Computed values

When Y2O2(O2) [C2/m] is calculated with r²SCAN, the volume is 12.8 Å³/atom. When Y2O2(O2) (P21/c) is measured, the volume is 17.16 Å³/atom (diffraction). We ran r²SCAN on Ge1 Ni1 Zr4 [I422] and found that its net moment is 0.00 μB/atom. When Cu2ZrSe2S [C2/m] is calculated with r²SCAN, the net moment is 0.00 μB/atom. We ran r2SCAN+rVV10 on Ca2 Se3 Y1 [P-3m1] and found that its shear modulus is 42 GPa and its Young's modulus is 103 GPa. We ran r²SCAN on MgBeTe2 [I-42d] and found that its energy of formation is -0.72 eV/atom. We ran r2SCAN+rVV10 on the (331) surface of Nb2Ru6B [Fm-3m] and found that its surface energy is 3.35 J/m2. We ran DD-r2SCANH with spin-orbit coupling on Ag4(SO4)Te [P213] and found that its excess of the least direct gap over the band gap by DD-r2SCANH is 0.08 eV. We ran r²SCAN on the (103) surface of AgCuCdSiS4 [I-4] and found that its surface energy is 0.49 J/m2. We ran r2SCAN+U on Hf1 O9 V3 [Cc] and found that its energy of formation is -2.69 eV/atom. When Ge2 O6 Zr1 [P4_2/mnm] is calculated with r²SCAN, the volume is 10.5 Å³/atom. When ZnTiN2 [Pna21] is calculated with r2SCANh, the theoretical least direct gap is 3.83 eV, the density is 4.92 g/cm³ and the energy above competing phases is -70 meV/atom. When wurtzite-stannite CZGS [Pmn2_1] is calculated with r2SCAN+rVV10, the theoretical least direct gap is 0.91 eV. Measurements on Cu2ZnGeS4 (Pmn21) find a smallest direct gap of 2.38 eV (300 K, electrolyte electroreflectance). When Cr1 F6 Gd1 [R-3] is calculated with r2SCAN+U, the energy of formation is -3.68 eV/atom. When Hg1 Mg1 Te2 [R3m] is calculated with G₀W₀@r2SCAN (with r2SCAN's spin-orbit coupling added), the theoretical least direct gap by G0W0 with spin-orbit coupling is 0.88 eV and the theoretical excess of the least direct gap over the band gap by G0W0 with spin-orbit coupling is 0.00 eV. We ran Meep, on r2SCAN with the gap of HSE06 on pyrochlore gadolinium zirconate and found that its wire-grid extinction ratio at 248 nm is 0.2 dB and its wire-grid transmittance at 248 nm is 99 %. When HgCr2O4 (mercury chromite) [Fd-3m] is calculated with r2SCAN+U, the energy of formation is -1.82 eV/atom.